Compound; Space group; Method; Calculated least direct gap [eV]; expt.
Cs4Co2Fe2O9; C2; r²SCAN+rVV10; 1.45; -
BaZrN2; P4/nmm; HSE06 hybrid DFT; 2.04; smallest direct gap 1.99 eV (298 K, diffuse reflectance)
NaAu(IO3)4; P1; HSE06 hybrid DFT; 3.63; band gap 2.6 eV
BaNiCoO4; R-3; r²SCAN+U; 0.67; -